Formula	Symmetry	System	Method	Remark	Computed bandgap energy [eV]	measured
Li4RaSb2	R-3m	-	HSE06 hybrid DFT	-	1.01	-
trigonal AlPSi	P3m1	-	GW (G0W0 from PBE)	-	1.62	-
ilmenite-type MgGeO3	R-3	-	HSE06@PBE	-	5.73	MgGeO3 (Pbca): optical gap = 5.68 eV (polycrystal, 295 K, diffuse reflectance)
SrZn2AgGa	I4mm	on the lattice of SrZn2InGa	HSE06 hybrid DFT	-	0.00	-
rhombohedral C2SiZr	R3m	-	HSE06 hybrid DFT	-	1.44	-
alpha-O2Pb	Pbcn	uniaxial strain ∥ [100]: -0.5%	SCAN	-	0.00	unstrained O2Pb (β, P42/mnm): optical gap = 1.7 eV
cubic AlCuHfZn	F-43m	-	HISS	-	0.00	-
KNaCu2Se2	P-3m1	-1% biaxial strain in the (0001) plane	HSE06 hybrid DFT	-	1.22	-
trigonal Al2AsBP2	P3m1	biaxial ε∥ = -1%, (10-10) plane	evGW0@r2SCAN	-	1.84	-
orthorhombic Cu2GeTe3	Imm2	biaxial ε∥ = +1%, (010) plane	HSE06 hybrid DFT	-	0.00	-
orthorhombic Mg5SSe4	Immm	uniaxially strained by +3.6% along [010], zero transverse strain	PBEsol+D3(BJ)	-	1.69	-
monoclinic Mg2PbSe3	C2/m	-	PBE0+SOC	-	1.81	-
orthorhombic O2SrZn	Pnma	-	DFT-LDA	doubtful: this method may have relaxed the cell to another structure than the given one	2.05	O2SrZn (Pnma): band gap = 3.95 eV (nanostructure, optical absorption edge)
tetragonal Cs4CuO2RbTe	P4/mmm	-	r2SCAN meta-GGA	-	0.96	-
B1 MgO	-	shear strain of +4.5% between the [001] and [110] directions	HSE06 hybrid DFT	-	6.35	unstrained MgO (rock-salt, Fm-3m): band gap = 7.8 eV (approximate)
rhombohedral I6Pb2Sn	R-3m	-	r2SCAN+rVV10	-	2.26	-